Computed values

Task: estimate the r²SCAN result for InGa2N2As (P3m1) (-3% biaxial strain in the (11-20) plane).
Answer: N(E) within ~0.2 eV of EF 0.086 states/eV per atom

Q: What does GGA-PBEsol give for Mg2Ca (I4/mmm, No. 139)?
A: The N(E) within ~0.2 eV of EF is 0.551 states/eV per atom.

Task: estimate the GGA-PBEsol result for a two-dimensional crystal of SnVSe4 (uniaxially strained in-plane by -0.5%, normal to a shortest lattice vector).
Answer: N(E) within ~0.2 eV of EF 0.477 states/eV per atom, energy relative to the unstrained structure 0.259 meV/atom and in-plane uniaxial stress (+ tensile, − compressive) -0.338 N/m

Q: What does BLYP give for L10 FePt (P4/mmm, No. 123)?
A: The N(E) within ~0.2 eV of EF is 0.621 states/eV per atom, the average vF is 5.207 10⁵ m/s, the spin polarization near the Fermi level is -39.29 % and the maximum site-projected spin moment is 2.894 μB.
Measurements on it find an ordered moment of 2.8 μB (for Fe, by neutron diffraction, on a bulk sample).

Task: estimate the WC result for VBaSe3 (P6_3/mmc, No. 194) (spin polarisation off).
Answer: N(E) within ~0.2 eV of EF 1.073 states/eV per atom

Task: estimate the GGA-PBEsol result for ReTiCa2O6 (Fm-3m, No. 225).
Answer: N(E) within ~0.2 eV of EF 0.404 states/eV per atom

Task: estimate the LAK result for HfTiCo3GeSi3 (Pm) (+6.75% shear strain between [010] and [001]).
Answer: N(E) within ~0.2 eV of EF 0.595 states/eV per atom

Q: What does rSCAN give for FeB-type NiY (Pnma, No. 62) (under biaxial strain of +1.6% in the (001) plane, other dimensions fixed)?
A: The N(E) within ~0.2 eV of EF is 0.711 states/eV per atom.

Task: estimate the GGA-PBE result for PdPtTi2Si4 (Pm, No. 6) (at a pressure of 5 GPa).
Answer: N(E) within ~0.2 eV of EF 0.424 states/eV per atom

Q: What does GGA-PBE give for FeCo (R-3m, No. 166)?
A: The N(E) within ~0.2 eV of EF is 1.084 states/eV per atom, the average vF is 2.946 10⁵ m/s, the spin polarization near the Fermi level is -55.01 % and the maximum site-projected spin moment is 2.447 μB.
Measurements on FeCo (Pm-3m) find an ordered moment of 2.9 μB (for Fe, ordered alloy, neutron diffraction and magnetometer).

Q: What does GGA-PBEsol give for GaMn3 (Pm, No. 6)?
A: The N(E) within ~0.2 eV of EF is 1.012 states/eV per atom and the maximum site-projected spin moment is 2.310 μB.
As measured, GaMn3 (I4/mmm) has an ordered moment of 3 μB (powder, for Mn, neutron diffraction).

Q: What does GGA-PBEsol give for A15 Nb3Si (Pm-3n, No. 223)?
A: The N(E) within ~0.2 eV of EF is 1.249 states/eV per atom.

Task: estimate the r²SCAN+rVV10+SOC result for Ga2BAsSb2 (P3m1, No. 156) (remark: doubtful).
Answer: N(E) within ~0.2 eV of EF 0.020 states/eV per atom

Q: What does GGA-PBEsol give for Ba2FeNbO6 (barium iron niobate) (P4/mmm, No. 123) (+3% uniaxial deformation along [100]) (remark: not the ground state)?
A: The N(E) within ~0.2 eV of EF is 0.277 states/eV per atom, the spin polarization near the Fermi level is -37.05 %, the maximum site-projected spin moment is 3.327 μB, the energy relative to the unstrained structure is 8.095 meV/atom and the uniaxial stress (+ tensile, − compressive) is 6.554 GPa.

Task: estimate the GGA-PBE result for CoRuSi4 (P4/mmm, No. 123).
Answer: N(E) within ~0.2 eV of EF 0.440 states/eV per atom, GH 56.39 GPa, VRH-averaged elastic modulus E 152.3 GPa, C11 229.7 GPa, C12 110.8 GPa and C13 159.3 GPa

Task: estimate the GGA-PBEsol result for Pd2Sn (P63/mmc) (at 10 GPa).
Answer: N(E) within ~0.2 eV of EF 0.393 states/eV per atom